First-principles data

γ-Ge3N4 (Fd-3m) / GGA-PBE / unit cell dimension a 8.312 Å / calculated density 6.336 g cm⁻³ / average nearest-neighbor distance 1.945 Å [measured: a = 8.213 Å (powder, X-ray diffraction), density = 6.57 g/cm³ (γ, spinel)]
Sc2InGaO6 (No. 146), (11-20) biaxial strain, ε = -2% / HSE06+D3(BJ)-ATM / computed band gap 5.50 eV
V3C2F (No. 115) / PET-OMat-S (machine-learned potential) / V/N 11.0 A^3/atom
SnSiO4 (P21/c) / rigid-ion Morse (force field) / V/N 9.5 A^3/atom
W5Mo2C7 (No. 8), [001] axis strained uniaxially by +2.4% / GGA-PBE / average DOS within approximately ±0.4 eV of the Fermi level 0.180 states/eV per atom / strain-induced change in total energy 11.53 meV per atom / tension-positive uniaxial stress 14.45 GPa
Bi5SbTe9, free-standing 2D crystal, +0.5% equibiaxial in-plane strain / PBEsol+D3(BJ) / electron effective mass m* 0.09 m₀
beta-Ga2O3 (No. 12) / MACE-MPA-0 (machine-learned potential) / V/N 10.9 A^3/atom [measured: volume = 10.44 Å³/atom (273 K, diffraction)]
Sr3AsSb (Pm-3m) / BLYP / V/N 41.4 A^3/atom
VReS4, free-standing 2D crystal, -1% equibiaxial in-plane strain / r²SCAN / IP 5.81 eV
Na2CoRuO4 (No. 12) / HSE / net magnetization 0.62 Bohr magnetons per atom
PbSi2N4 (No. 9) / r²SCAN / computed band gap 1.03 eV
NiAs-type MoN (No. 194), applied [0001]–[11-20] shear of +1.5% / MACE-MPA-0 (machine-learned potential) / strain-induced change in total energy 1.373 meV per atom / shear stress component 2.942 GPa